Simulation summary

Task: estimate the PBE result for HfZrCrN3 (P3m1).
Answer: enthalpy of formation -1.27 eV/atom

Q: What does MACE-MPA-0 (machine-learned potential) give for PtNiSi (F-43m) (at 10 GPa) (remark: without LO-TO splitting)?
A: The highest optical phonon frequency at Γ is 283 1/cm.

Task: estimate the PBEsol+U result for ordered ZnGa0.5In1.5O4 (R-3m).
Answer: calculated minimum direct band gap 1.442 eV

Task: estimate the PBEsol result for ordered Ta0.4Nb0.6N (P-6m2) ((0001)-plane biaxial strain: -2.4%).
Answer: calculated band-gap energy 0.00 eV

Q: What does PBE give for ordered Hf0.75Zr0.25O2 (P-4m2)?
A: The enthalpy of formation is -3.49 eV/atom.

Task: estimate the optB88-vdW result for TiNbAl6 (Cmmm) (-1.5% strain applied along the [100] axis).
Answer: mean atomic volume 16.1 A^3/atom

Q: What does PET-OMAD-S+D3(BJ) (machine-learned potential) give for Mg2ZnCl6 (C2/m)?
A: The lowest zone-center optical phonon frequency (negative if imaginary) is 68.06 1/cm.

Q: What does r2SCAN give for TiTa2Nb2N5 (I4/mmm)?
A: The mean atomic volume is 10.5 A^3/atom.

Experiment gives unstrained SrCoO3 (cubic perovskite, Pm-3m) a saturation moment per atom of 0.5 μB.
Task: estimate the RPBE result for cubic perovskite SrCoO3 (Pm-3m) (+1% biaxial strain parallel to (001), zero out-of-plane strain).
Answer: net magnetization 0.48 Bohr magnetons per atom

Task: estimate the r2SCAN result for SrScGeH (P-6m2).
Answer: mean atomic volume 21.0 A^3/atom

Q: What does PBEsol give for ordered SnZr0.5Ti0.5O3 (P4/mmm) (lattice parameters set to Pb2ZrTiO6 values)?
A: The mean nearest-neighbour distance is 2.136 Å and the average distance from the Sn site to its 12 nearest neighbors is 2.858 Å.

Q: What does PET-MAD-S 1.6 (machine-learned potential) give for TaWCN (R3m) (-3% strain applied along the [0001] axis)?
A: The mean atomic volume is 10.6 A^3/atom.

Q: What does PBEsol give for Nb2TiVSe8 (C2/m) ((001)-plane biaxial strain: -0.75%)?
A: The average DOS within approximately ±0.4 eV of the Fermi level is 0.605 states/eV per atom, the spin polarization near the Fermi level is 23.86 %, the largest atomic spin magnetic moment is 1.306 μB, the strain energy is 1.163 meV per atom and the average in-plane stress (tensile positive) is -1.049 GPa.

Q: What does LDA give for AlBN2 (P-4m2)?
A: The mean atomic volume is 7.9 A^3/atom.

Task: estimate the GFN1-xTB (tight binding) result for Si2CGe (Cm) ((001)-plane biaxial strain: -0.5%).
Answer: mean atomic volume 18.8 A^3/atom

Q: What does r2SCAN give for MgMn6Sn6 (P6/mmm)?
A: The net magnetization is 1.26 Bohr magnetons per atom.

Task: estimate the PBE result for SrHfSb6 (Cm) (at 3 GPa).
Answer: distance from Hf to its farthest first-shell neighbor 3.212 Å and relative change in volume ΔV/V_0 -6.710 %

Task: estimate the PET-MAD-S 1.6 (machine-learned potential) result for TiVGe4 (F222) (+0.8% strain applied along the [100] axis).
Answer: strain energy 0.445 meV per atom and applied uniaxial stress (σ > 0 for tension) 1.163 GPa

Q: What does PET-MAD-S 1.6+D3(BJ) (machine-learned potential) give for ordered AlSe0.5S0.5 (P-6m2)?
A: The bulk modulus B_0 is 42 GPa.

Q: What does rSCAN give for ordered NaTa0.5Nb0.5O3 (P4/mmm) (at 12 GPa)?
A: The mean atomic volume is 11.8 A^3/atom.

Task: estimate the PBEsol result for stannite-type Ag2FeSnS4.
Answer: net magnetization 0.50 Bohr magnetons per atom

Q: What does optB86b-vdW give for MnNi2Si (Fm-3m)?
A: The net magnetization is 0.92 Bohr magnetons per atom.

Q: What does WC give for IrNiSi (F-43m) (remark: doubtful: it includes the strain energy of another functional's geometry)?
A: The enthalpy of formation is 0.01 eV/atom.

Task: estimate the r2SCAN result for V6CoNi (Pm-3) (+3% uniaxial strain along [001]).
Answer: average DOS within approximately ±0.2 eV of the Fermi level 1.007 states/eV per atom, strain energy 11.78 meV per atom and applied uniaxial stress (σ > 0 for tension) 10.15 GPa

Q: What does LDA (VWN) give for ordered Mg0.5Zn0.5O (P3m1) (remark: doubtful: it includes the strain energy of another functional's geometry)?
A: The relative energy vs. the Pmn21 polymorph is 0.40 meV per atom.

Q: What does r2SCAN give for Cd2Zn4S3Te3 (Cm) ((001)-plane biaxial strain: +2%)?
A: The hole effective mass m_h* harmonically averaged over directions is 0.295 mₑ, the strain energy is 4.753 meV per atom and the average in-plane stress (tensile positive) is 1.479 GPa.

Q: What does r2SCAN give for MgZn2Te3 (P3m1)?
A: The mean atomic volume is 30.2 A^3/atom.

Task: estimate the r2SCAN result for a sheet of PbZrSe2Te (remark: doubtful: the gap is so narrow that the bands may be crossed or inverted).
Answer: calculated minimum direct band gap 0.542 eV

When SnO2 (P42/mnm) is measured, the highest zone-centre phonon is 777 cm⁻¹ (rutile, single crystal, B2g mode).
Q: What does PBE give for rutile SnO2 (remark: without LO-TO splitting)?
A: The highest optical phonon frequency at Γ is 682 1/cm.

Task: estimate the r2SCAN result for Ir3Si (Pm-3m) (lattice parameters set to Ni3Si values).
Answer: average DOS within approximately ±0.2 eV of the Fermi level 0.642 states/eV per atom

Task: estimate the PBEsol result for HfZrCN (P4/mmm).
Answer: direction-averaged resistivity scaling figure of merit (ρ_0λ) 11.27 10⁻¹⁶ Ω m², ab-plane ρ × λ 11.69 10⁻¹⁶ Ω m², ρ_0λ along c 10.50 10⁻¹⁶ Ω m², VRH Poisson's ratio 0.204, polycrystalline longitudinal elastic wave velocity v_l 7.163 km s⁻¹ and polycrystalline transverse sound velocity 4.370 km s⁻¹

Task: estimate the PET-MAD-S 1.6+D3(BJ) (machine-learned potential) result for ordered ZnS0.2Se0.8 (R3m) ((0001)-plane biaxial strain: +1%).
Answer: strain energy 1.791 meV per atom and average in-plane stress (tensile positive) 1.315 GPa